Simulation summary

| formula | space group | system | method | result | observed |
|---|---|---|---|---|---|
| Pt3PdNi2Fe2 | Pmmm, #47 | - | r²SCAN | calculated Eg 0.0 eV | - |
| tetragonal Mo5Si3 | I4/mcm | - | r²SCAN | total magnetic moment per atom 0.0 Bohr magnetons per atom | - |
| Fe4NiMgO8 | R3m, #160 | - | r²SCAN+U | total magnetic moment per atom 0.9 Bohr magnetons per atom | Fe4NiMgO8 (alloy, Fd-3m): saturation moment per atom 0.2132 μB (nanostructure, 5 K, SQUID saturation magnetization) |
| Mn2O3H3I | P21/m, #11 | - | r²SCAN | calculated direct band gap 2.10 eV | - |
| MnNiSn | F-43m | - | r²SCAN | calculated Eg 0.0 eV | - |
| PbAuCs3Ge3 | Pmn21, #31 | - | r²SCAN+rVV10 | heat of formation -0.3 eV per atom | - |
| O3-type sodium chromium disulfide | - | - | HSE06 | calculated direct band gap 2.83 eV | - |
| SiBO3F | R3, #146 | - | r²SCAN | calculated Eg 7.5 eV | - |
| SnPdCs | I-42m, #121 | - | r²SCAN | total magnetic moment per atom 0.0 Bohr magnetons per atom | - |
| NaH2BS3O12 | C2 | - | G0W0 with the Bethe-Salpeter equation (from r²SCAN) | calculated G0W0+BSE optical gap 8.64 eV; lowest direct exciton energy (G0W0+BSE) 8.64 eV; calculated exciton binding energy Eb accounted for in the optical band gap 1.82 eV | - |
| rock-salt NaCl | Fm-3m | - | r²SCAN | calculated density 2.20 g/cm^3; cohesive energy Ec 3.28 eV per atom | density 2.2 g/cm³ (rock salt, 290 K), cohesive energy 153 kcal/mol |
| lead sulfide | P63/mmc, #194 | - | r²SCAN+rVV10 | heat of formation -0.6 eV per atom | PbS (Fm-3m): formation enthalpy -100.4 kJ/mol (298 K) |
| Co2Zr2MgSi3 | Cmcm, #63 | - | r²SCAN | calculated Eg 0.0 eV | - |
| scheelite-type SrMoO4 | I41/a | - | r²SCAN+U | calculated density 4.68 g/cm^3; energy relative to the most stable decomposition products -266 meV per atom | density 4.662 g/cm³ (scheelite) |
| ordered K0.5Li0.5F | P41212, #92 | - | r²SCAN | total magnetic moment per atom 0.0 Bohr magnetons per atom | - |
| Ta4Os3Ni5Te8 | P1, #1 | - | r²SCAN+rVV10 | heat of formation -0.3 eV per atom | - |
| LiRhSi2O6 | C2/c | - | r²SCAN | calculated density 4.17 g/cm^3; energy relative to the most stable decomposition products 31 meV per atom; cohesive energy Ec 5.71 eV per atom | - |
| O3-TiNaO2 | - | double counting: following, kelvin: 600 | PBEsol+DMFT at 600 K | magnetic-ion contribution to the states at the poorer edge of the DMFT gap (0 if there is no gap or a wide band sets it) 0.0 % | - |
| HfTiNi2 | Fm-3m | - | r²SCAN | heat of formation -0.3 eV per atom | - |
| InPt2Mg | I4/mmm, #139 | - | r²SCAN | calculated Eg 0.0 eV | - |
| Sn2ThSe4 | I-42d, #122 | - | r²SCAN+rVV10 | total magnetic moment per atom 0.0 Bohr magnetons per atom | - |
| Mn2GeTe3 | Pmn21, #31 | - | HSE06 | calculated direct band gap 1.21 eV | - |
| Mn2MoO5B | Pbam, #55 | - | r²SCAN+U | cell volume per atom 11 A^3/atom | - |
| alpha-sodium aluminate | - | - | r²SCAN | total magnetic moment per atom 0.0 Bohr magnetons per atom | - |